Simulation summary

crystal  space group  case  measured  functional  remark  result
rock salt PbTe  -  -  volume = 33.61 Å³/atom (298 K, diffraction)  DFT-LDA  -  cell volume per atom 32.8 Å³ per atom
Pt2AgNi  P4/mmm, tetragonal  at the lattice parameters of NiAgCu2  -  DFT (PBE)  -  calculated bandgap energy 0.00 eV
Ge7Si  P3m1, trigonal  (0001)-plane biaxial strain: +3%  -  GFN1-xTB (tight binding)  -  lowest optical phonon frequency at Γ (imaginary shown as negative) 43.27 cm⁻¹
Ni6CoMn  P4/mmm, tetragonal  -  -  DFT (PBEsol)  -  transverse sound velocity vt of the polycrystalline aggregate 3.410 km/s; ΘD (elastic) 514.9 K
Ru2Bi2O7 pyrochlore  -  (001)-plane biaxial strain: +1%  -  DFT-LDA  -  cell volume per atom 12.1 Å³ per atom
Al2InGaO6  R3  -  -  DFT (PBEsol)  -  electron band mass 0.31 mₑ
YGaSc2N4  Imm2, orthorhombic  -  -  PET-OMat-S (machine-learned potential)  -  lowest optical phonon frequency at Γ (imaginary shown as negative) -169.8 cm⁻¹
HfGeO4  Pnc2, orthorhombic  -  HfGeO4 (I41/a): volume = 10.34 Å³/atom (diffraction)  DFT (PBE)  doubtful  cell volume per atom 10.9 Å³ per atom
InGaAl2N4  P-42m  -  -  DFT-LDA  -  a 4.530 angstrom; c lattice constant 4.512 angstrom; crystal density 5.282 g/cm³; mean NN distance 1.931 angstrom; distance from gallium to the closest atom in its first coordination shell 1.953 angstrom; largest Ga–ligand distance in the first coordination shell 1.953 angstrom
AuBe  Pm-3m, cubic  -  -  DFT (PBE)  without LO-TO splitting  maximum zone-center phonon frequency (no LO-TO splitting) 254 cm⁻¹
4H-SiC  P63mc, hexagonal  (0001)-plane biaxial strain: +1.5%  -  MEAM (force field)  -  elastic strain energy 9.136 meV per atom; mean in-plane stress σ∥ (positive = tensile) 9.239 GPa
Zr3TiO8  I4/mmm, tetragonal  -  -  r2SCAN meta-GGA  -  calculated lowest direct bandgap 2.135 eV
Cs3KAg2Sb2  Pm  -1.5% biaxial strain in the (001) plane  -  PET-MAD-S 1.6 (machine-learned potential)  -  elastic strain energy 0.973 meV per atom; mean in-plane stress σ∥ (positive = tensile) -0.265 GPa
Al5Ti3  Pmmm, orthorhombic  (001)-plane biaxial strain: -1.5%  -  MACE-MPA-0 (machine-learned potential)  -  elastic strain energy 4.801 meV per atom; mean in-plane stress σ∥ (positive = tensile) -3.340 GPa
SnTiSr2O6  P4/mmm, tetragonal  P = 5 GPa  -  DFT (PBEsol)  doubtful  electron band mass 1.70 mₑ
CrTaS4  Cmmm  -  -  DFT (PBEsol)  -  a 7.998 angstrom; b-axis length 8.158 angstrom; c lattice constant 3.386 angstrom; crystal density 5.429 g/cm³; mean NN distance 2.338 angstrom; distance from chromium to the closest atom in its first coordination shell 2.294 angstrom
MnIrGa2  P4/mmm  -1% uniaxial strain along [100]  -  DFT (PBEsol)  -  cell volume per atom 13.3 Å³ per atom
BiAlPAs  P3m1  -  -  DFT (PBEsol)  -  density of states within about 0.2 eV of the Fermi energy 0.152 states/eV per atom; mean Fermi speed 4.608 10⁵ m/s
Ga5NiLu3  P-62m, hexagonal  -0.5% strain applied along the [0001] axis  -  DFT (PBEsol)  -  density of states within about 0.2 eV of the Fermi energy 0.272 states/eV per atom
Si5CGe4  Imm2, orthorhombic  -  -  DFT (PBE)  doubtful: it includes the strain energy of another functional's geometry  ΔEf 0.15 eV per atom
Cd2Zn2LaNaP4  Pm, monoclinic  -  -  DFT (PBEsol)  -  a 7.019 angstrom; b-axis length 4.157 angstrom; c lattice constant 7.141 angstrom; crystal density 5.111 g/cm³; mean NN distance 2.579 angstrom; conventional unit-cell parameter β 90.48 degrees
InGa2Sb2Bi  P3m1, trigonal  -  -  DFT-LDA  -  cell volume per atom 30.7 Å³ per atom
γ-TiH  P42/mmc, tetragonal  (001)-plane biaxial strain: -1.2%  -  DFT (PBEsol)  -  lowest optical phonon frequency at Γ (imaginary shown as negative) 195.1 cm⁻¹
cubic CoLaO3  -  -  -  PW91  -  density of states within about 0.2 eV of the Fermi energy 0.767 states/eV per atom; spin polarisation near the Fermi level -76.88 %; maximum atom-resolved spin moment 1.202 μ_B
Mo2S3Se  P21/m  +2.4% biaxial strain in the (001) plane, other dimensions held  -  PET-OMat-S+D3(BJ) (machine-learned potential)  -  elastic strain energy 15.70 meV per atom; mean in-plane stress σ∥ (positive = tensile) 5.608 GPa
HfCaO3  Pm-3m, cubic  at the lattice parameters of SrHfO3  -  DFT (PBE)  -  mean NN distance 2.241 angstrom; average distance from the Ca site to its 12 nearest neighbors 2.926 angstrom
D022 Al3Nb  -  +2.25% (001) biaxial strain, out-of-plane dimension fixed  -  MACE-MPA-0 (machine-learned potential)  without LO-TO splitting  maximum zone-center phonon frequency (no LO-TO splitting) 317 cm⁻¹
Ge3N4  I-43d  -  -  PBE0@PBE  -  calculated bandgap energy 4.07 eV
BiKNa2F6  Fm-3m, cubic  -  -  DFT (PBEsol)  without LO-TO splitting  maximum zone-center phonon frequency (no LO-TO splitting) 487 cm⁻¹
SiMoN2F4  Amm2, orthorhombic  at the lattice parameters of GeMoN2F4  -  PBE+D3(BJ)  doubtful  electron band mass 2.75 mₑ
BaTiSe2H2  Pmm2  -  -  HSE06 hybrid DFT  -  calculated bandgap energy 1.19 eV
Al2Cu  P-3m1  +3% biaxial strain in the (11-20) plane  unstrained Al2Cu (θ, I4/mcm): density = 4.36 g/cm³  DFT (PBEsol)  -  a 2.888 angstrom; c lattice constant 6.348 angstrom; crystal density 4.383 g/cm³; mean NN distance 2.581 angstrom; distance from copper to the closest atom in its first coordination shell 2.581 angstrom; largest Cu–ligand distance in the first coordination shell 2.888 angstrom